Simulation summary

Task: estimate the r²SCAN+U result for SrV4O9 (space group P4/n).
Answer: bulk modulus B 55 GPa

Q: What does r²SCAN+U give for Ba2CoO4 (space group Pnma)?
A: The maximum atomic magnetic moment μ_max is 2.94 Bohr magnetons, the Js is 0.00 T and the energy change from FM to the most stable non-FM ordering is -15 meV per magnetic atom.
In experiments on Ba2CoO4 (monoclinic, P21/c), the ordered moment is 2.69 μB (single crystal, for Co, 5 K, single-crystal neutron diffraction).

Q: What does DFT-r2SCAN give for the (010) surface of CaCo2Ga3 (space group Cmcm)?
A: The surface energy per unit area is 1.34 J/m².

Q: What does DFT-r2SCAN give for NaO2 (space group Cmce)?
A: The V/N is 12.7 Å^3/atom.
In experiments on NaO2 (Pnnm), the volume is 13.53 Å³/atom (diffraction).